Calculated properties

- Sr₂ZrTaO₆ (space group Fm-3m, no. 225), -1.5% axial strain along [110] at fixed cross-section: r²SCAN calculated band gap 0.00 eV
- TiNiSi₂ (space group P4/mmm, no. 123): GGA-PBEsol density of states within about 0.2 eV of the Fermi level 0.485 states/eV per atom, mean Fermi velocity 4.145 10⁵ m/s, shear modulus (Hill average) 53.16 GPa, Young's modulus (Hill average) 144.5 GPa, Poisson's ratio (Hill average) 0.359
- K₂TaAlO₆ (space group Fm-3m, no. 225), -1.5% strain applied along the [001] axis: DFT-LDA density of states within about 0.2 eV of the Fermi level 0.591 states/eV per atom
- Sc₅RhAg₄ (space group P4/mmm, no. 123): r²SCAN volume 19.3 Å³ per atom
- Ag2Bi2ZrO4Se2 (space group I4/mmm), +1.5% biaxial strain in the (001) plane: r²SCAN strain normal to the (001) plane -1.169 %
- Mg2Pb2SnSe5 (space group I4/mmm), at 8 GPa: r²SCAN lattice constant a 4.038 Å, lattice constant c 28.18 Å, density 7.058 g/cm³, mean distance to the nearest neighbour 2.707 Å, shortest distance from Sn to its first shell of neighbours 2.775 Å, longest distance from Sn to its first shell of neighbours 2.855 Å
- Ta6FeP2 (space group P-62m): PBEsol+DMFT largest lasting moment of a d shell in the paramagnet 0.169 μB, largest instantaneous moment of a d shell 1.723 μB, mass enhancement of the quasiparticles 1.058
- K₂Mg₂SbBi (space group P4mm, no. 99): DFT-LDA (remark: without LO-TO splitting) highest zone-center phonon frequency 268 cm⁻¹
- C₄H₁₀Se (space group P2₁, no. 4), P = 4 GPa: PET-OMAD-S+D3(BJ) (machine-learned potential) volume 7.1 Å³ per atom
- ordered Mg₀.₅Hg₀.₅Te (space group Fdd2, no. 43): GGA-PBEsol volume 33.9 Å³ per atom
- AgBC4N4 (space group P-43m), -0.8% biaxial strain in the (001) plane: GGA-PBEsol onset of strong absorption (10 per μm) 4.177 eV, reflectance at 589 nm 8.043 %, refractive index at 589 nm 1.792, extinction coefficient at 589 nm 0.000, refractive index at 193 nm 2.064, extinction coefficient at 193 nm 0.128
- Sr4Pt3P (space group Pmm2): GGA-PBEsol density of states within about 0.2 eV of the Fermi level 0.301 states/eV per atom, shear modulus (Hill average) 25.35 GPa, Young's modulus (Hill average) 65.08 GPa, Poisson's ratio (Hill average) 0.284, longitudinal speed of sound in a polycrystal 3.298 km/s, transverse speed of sound in a polycrystal 1.812 km/s
- SnPbMg₂Se₂Te₂ (space group P3m1, no. 156), (0001)-plane biaxial strain: -1%: GGA-PBEsol onset of strong absorption (10 per μm) 1.984 eV, reflectance at 589 nm 39.10 %, refractive index at 589 nm 4.217, extinction coefficient at 589 nm 0.694, refractive index at 193 nm 1.363, extinction coefficient at 193 nm 1.985
- La₂VAlO₆ (space group P4/mmm, no. 123): WC density of states within about 0.2 eV of the Fermi level 0.196 states/eV per atom, spin polarisation near the Fermi level 99.93 %, largest spin moment on one atom 1.299 μB
- Fe₂PtPd₄Ni₅ (space group Pm, no. 6): EAM (force field) lowest optical phonon at the zone centre (negative if imaginary) 54.17 cm⁻¹
- Co2Ge3 (space group C2/c): GGA-PBEsol formation energy -0.21 eV per atom
- Hg₄AgAl₃ (space group P4/mmm, no. 123): optB86b-vdW density of states within about 0.2 eV of the Fermi level 0.366 states/eV per atom
- cubic CaVO3 (space group Pm-3m): GGA-PBEsol (remark: doubtful: the k-mesh, or the interpolation on it, may be too coarse) spin polarisation near the Fermi level 9.32 %, largest spin moment on one atom 0.206 μB
- Ag₆CdGa (space group P4/mmm, no. 123): GGA-PBEsol volume 16.8 Å³ per atom
- Zr6CO2 (space group P-31m): GGA-PBEsol formation energy -1.48 eV per atom
- SmCo3B2 (space group P6/mmm): MVS (remark: doubtful) net magnetic moment 0.71 μB per atom [lab value: saturation moment per atom 0.0297 μB]
- AuGa2 (space group Cmce): GGA-PBEsol density of states within about 0.4 eV of the Fermi level 0.320 states/eV per atom
- WNi3 (space group P63/mmc): PET-OMat-S (machine-learned potential) volume 11.9 Å³ per atom
- Li₂CuAsS₄ (space group I-42m, no. 121): MACE-MPA-0 (machine-learned potential) elastic constant C44 20.46 GPa, Poisson's ratio (Hill average) 0.303, longitudinal speed of sound in a polycrystal 4.619 km/s, transverse speed of sound in a polycrystal 2.457 km/s, elastic Debye temperature 301.4 K
- SrMgAg5 (space group I-4m2), -1% biaxial strain in the (001) plane: r²SCAN strain normal to the (001) plane 0.781 %
- Ge7SiC4 (space group P3m1): PET-MAD-S 1.6 (machine-learned potential) lowest optical phonon at the zone centre (negative if imaginary) 50.88 cm⁻¹
- HfNb₂Ta₆C₆ (space group Immm, no. 71): r²SCAN volume 13.2 Å³ per atom
- CsRbBrI (space group P4/mmm, no. 123), -3% axial strain along [100] at fixed cross-section: optB88-vdW energy relative to the unstrained cell 2.606 meV/atom, uniaxial stress, positive in tension -0.580 GPa
- SrPd₂AsP₃ (space group Imm2, no. 44), (010)-plane biaxial strain: -1.6%: mBEEF density of states within about 0.2 eV of the Fermi level 0.168 states/eV per atom, energy relative to the unstrained cell 6.280 meV/atom, mean in-plane stress, positive in tension -3.254 GPa
- cubic BaZrO₃: HSE calculated band gap 4.72 eV [lab value: band gap 5.0 eV (perovskite, powder, optical spectroscopy)]
- C₁₂H₁₂S₄ (space group P2₁/c, no. 14), P = 4 GPa: HSE06+D3(BJ) mean electron effective mass 5.52 electron masses
- Cs₂GeClBr₃ (space group Immm, no. 71): WC hole mass (harmonic mean over directions) 0.217 m_e